| formula | space group | system | functional | remark | result | observed |
|---|---|---|---|---|---|---|
| zirconium trichloride | P63/mcm, no. 193 | point defect P_Cl, 1 in every 18 substituted | r²SCAN+D3(BJ) | doubtful | N(E) within ~0.4 eV of E_F 0.072 states/eV per atom | - |
| molybdenum diselenide | - | vanadium-on-Mo substitution in a sheet, doped with 8.33% vanadium | LDA | - | work function Φ 5.77 eV | - |
| PtPdSe4 | P21/c | neutral Pd-on-Pt antisite, 24-atom cell, from the pure elements | PBE | doubtful: it includes the strain energy of another functional's geometry | defect formation energy 0.01 eV | - |
| BaSeS3 | P21/m | (001) surface, 13.6 Å film | r²SCAN+D3(BJ) | - | E_vac − E_CBM 3.76 eV | - |
| Sc2AlGa3 | R-3m | - | LDA | doubtful: it includes the strain energy of another functional's geometry | mixing energy relative to ScAl2 and ScGa2 in the Fd-3m structure -21.30 meV atom⁻¹ | - |
| L10 PtZn | P4/mmm | (110) surface, 8.1 Å film | PBE | - | surface energy per unit area 1.52 J m-2 | - |
| MgZn3S3Se | R3m | (11-20) surface, 3.9 Å film | LDA | - | E_vac − E_CBM 3.42 eV | - |
| ordered Ge0.5Si0.5O2 | I41md, no. 109 | (110) slab, 4.3 Å slab | HSE06@PBE | - | theoretical electronic band gap 5.00 eV | - |
| HfS2Se2Sn | P2/m, no. 10 | - | HSE06 | - | theoretical E_g (direct) 0.820 eV | - |
| BeCo2Si | Fm-3m | (110) surface, 5.6 Å film | PBEsol | - | work function Φ 5.13 eV | - |
| GeSi22Sn | P1, no. 1 | - | GFN1-xTB (tight binding) | doubtful | average electron effective mass 0.38 m0 | - |
| CoNiSi2As2 | R3m | (11-20) surface, 4.1 Å film | LDA | - | work function Φ 4.88 eV | - |
| HfN2W | P-6m2, no. 187 | (11-20) slab, 8.7 Å slab | PBEsol | doubtful: it includes the strain energy of another functional's geometry | surface energy per unit area 2.77 J m-2 | - |
| PbSi2Ge3 | I-4m2 | (100) surface, 8.2 Å film | PBE | - | surface energy per unit area 0.72 J m-2 | - |
| rhombohedral tungsten disulfide | - | sheet, 4 layers thick | PET-OMAD-S+D3(BJ) (machine-learned potential) | - | cleaving energy 0.96 J m-2 | - |
| ordered HfSe1.5Te0.5 | P-3m1, no. 164 | point defect N_Se (site 1 of 3), doped with 5.56% nitrogen | PBE+D3(BJ) | - | N(E) within ~0.4 eV of E_F 0.218 states/eV per atom | - |
| GeBiSbTe4 | P2 | - | PW91 | doubtful: it includes the strain energy of another functional's geometry | heat of formation -0.06 eV atom⁻¹ | - |
| α-germanium selenide | - | sheet, 2 layers thick | PBE | - | E_vac − E_CBM 3.53 eV | GeSe (Pnma): electron affinity = 4.27 eV (ionisation energy less the band gap) |
| Ga2TeSe | P-3m1 | sheet, 2 layers | PBE+D4 | - | cleaving energy 0.33 J m-2 | - |
| BC2N | P2221 | under -0.8% of biaxial strain in the (010) plane | PBEsol | - | a 3.553 angstrom; lattice parameter b 3.639 angstrom; c 3.559 angstrom | - |
| CMoV | I-4m2, no. 119 | (100) slab, 6.2 Å slab | LDA | doubtful: it includes the strain energy of another functional's geometry | surface energy per unit area 2.68 J m-2 | - |
| Al4CuTi | P4/nmm, no. 129 | (100) slab, 8.1 Å slab | PBE | - | work function Φ 3.68 eV | - |
| α-AuTi3 | Pm-3m, no. 221 | (111) slab, 9.3 Å slab | PBEsol | - | surface energy per unit area 2.02 J m-2 | - |
| 2H beta-gallium selenide | - | point defect Cd_Ga, 1 in every 16 substituted | r²SCAN+D3(BJ) | - | a 3.788 angstrom; c 15.91 angstrom; average nearest-neighbor distance at the 4-coordinate dopant site 2.582 angstrom; per-atom volume change ΔV/V_0 0.066 % | - |
| In4P3As | Cm | (010) surface, 10.5 Å film | r2SCAN | - | VBM depth below vacuum 5.44 eV | - |
| BiMg14Si | Amm2, no. 38 | - | PBE | - | a 10.22 angstrom; lattice parameter b 6.487 angstrom; c 10.97 angstrom | - |
| CdS3Zn2 | I-4m2, no. 119 | point defect As_S (next to 2 Cd and 2 Zn), 1 in every 15 substituted | r²SCAN+D3(BJ)-ATM | doubtful: it includes the strain energy of another functional's geometry | substitutional energy 2.62 eV | - |
| CdZnTe2 | P3m1 | (11-20) surface, 4.5 Å film | HSE06@PBE | - | theoretical electronic band gap 3.12 eV | - |
| spinel Cu2GeO4 | - | - | PBEsol | - | calculated density 5.702 g/cc; a 5.583 angstrom | a = 5.593, c = 9.396 Å (hausmannite type, X-ray diffraction) |
| shandite-type Ni3S2Sn2 | - | point defect Sb_Sn (8-fold site), 1 in every 8 substituted | PBEsol | - | substitutional energy 0.30 eV | - |
| C12CdLi | P6/mmm, no. 191 | point defect In_Cd, 1 in every 4 substituted | GFN1-xTB (tight binding) | - | N(E) within ~0.4 eV of E_F 0.140 states/eV per atom | - |
| IGZO | R3m, no. 160 | (11-20) slab, 6.7 Å slab | HSE06+D3(BJ)-ATM | - | VBM depth below vacuum 7.32 eV | - |